DFT results

At the HSEsol level, the (010) face of Ba3Sc2Bi4 in C2/m (9.9-Å-thick slab) (remark: doubtful: the k-mesh, or the interpolation on it, may be too coarse) shows a computed band gap of 0.89 eV. According to DFT (r2SCAN), Ga2Al6As6BiSb in Cm has a computed band gap of 0.00 eV. According to hybrid DFT (HSE06), BaMg6Au4 in P-6m2 has a computed band gap of 0.00 eV. At the r2SCAN+rVV10 level, the (110) face of CoPtCuAl5 in P4mm (8.0-Å-thick slab) shows a computed band gap of 0.00 eV. At the hybrid DFT (HSE06) level, BaCuSeF in P4/nmm shows a computed band gap of 2.60 eV. When it is measured, the band gap is 3.0 eV (optical measurement). According to HISS+SOC, the (100) surface of CsRb4Br5 in I4/mmm (9.8 Å film) has a computed band gap of 5.17 eV. According to TASK, the (100) face of Sc5SbTe4 in I4/m (9.2-Å-thick slab) has a computed band gap of 0.00 eV. According to hybrid DFT (HSE06), the (110) face of MgTi2Nb in P4/mmm (7.0-Å-thick slab) has a computed band gap of 0.00 eV.